formula & space group & method & remark & E_f [eV/atom] & measured \\
\hline
BiSc3Se6 & Pm & r2SCAN+D3(BJ) & - & -1.5 & - \\
LaYMn2Ru2P4 & C222 & HSE & - & -0.7 & - \\
PdPt2Te3Se3 & R3 & revTPSS & doubtful: it includes the strain energy of another functional's geometry & -0.3 & - \\
AlSe & P63/mmc & RPA@r2SCAN & - & -0.5 & - \\
HfZr2S3Se3 & P3m1 & vdW-DF3-opt2 & - & -1.6 & - \\
LiTlO2 & P3m1 & RPA@r2SCAN & doubtful: it includes the strain energy of another functional's geometry & -1.3 & - \\
NaTaF6 & Fm-3m & GGA-PBEsol & - & -3.2 & - \\
Hf3VCN3 & Pmmm & r²SCAN & doubtful & -1.7 & - \\
In3PSb2 & Pmm2 & LDA & doubtful: it includes the strain energy of another functional's geometry & -0.1 & - \\
Y2NS & R3m & r2SCAN+SOC & - & -2.1 & - \\
HfV5C3N3 & P3m1 & GGA-PBEsol & doubtful: two programs disagree under PBEsol & -0.8 & - \\
TaNbWSi6 & P2 & PET-MAD-S 1.6 (machine-learned potential) & - & -0.4 & - \\
FeRh4Ge3 & P4/mmm & GGA-PBEsol & - & -0.3 & - \\
BaCa4Cd & P4/mmm & GGA-PBEsol & - & -0.1 & - \\
ordered Sb1.5P1.5AsAl & Imm2 & MS2 & doubtful: it includes the strain energy of another functional's geometry & 0.0 & - \\
Sr2HfAlO6 & Fm-3m & r²SCAN & - & -3.2 & - \\
TiRuFeGe & F-43m & WC & - & -0.6 & - \\
Hf2Ti2Al3 & P6/mmm & GGA-PBEsol & - & -0.4 & - \\
ordered Ga0.5Al0.5As0.75Sb0.25 & Fmm2 & GGA-PBEsol & - & -0.3 & - \\
ZrC2 & P6/mmm & AM05 & - & 0.6 & - \\
YCuTe2 & P2/m & PET-OMat-S (machine-learned potential) & - & -0.9 & - \\
La4RuIrAg2 & Pm & PET-OMat-S (machine-learned potential) & - & -0.4 & - \\
double perovskite Ba2ScTaO6 & - & HSE & - & -3.3 & - \\
SrAuCuGe2 & I-4m2 & r²SCAN & - & -0.5 & - \\
CsCdTlCl6 & P312 & optB88-vdW & doubtful: it includes the strain energy of another functional's geometry & -1.3 & - \\
V6CN2 & P312 & PET-OMAD-S (machine-learned potential) & - & -1.0 & - \\
BiAg2GaS4 & I-4 & LDA & - & -0.4 & - \\
Pt2Si3Ge & Pm & vdW-DF3-opt2 & - & -0.4 & - \\
ordered CdS0.5Te0.5 & I41/amd & GGA-PBEsol & - & -0.4 & - \\
CdCuGe2P4 & I-4 & PET-OMat-S (machine-learned potential) & - & -0.1 & - \\
CdO & Pm-3m & GGA-PBEsol & - & -0.7 & CdO (Fm-3m): formation enthalpy = -258.4 kJ/mol, or -1.339 eV/atom (298 K, Kubaschewski thermochemical tables) \\
Sc2Ru4ZnGa & P4/mmm & GGA-PBEsol & - & -0.3 & - \\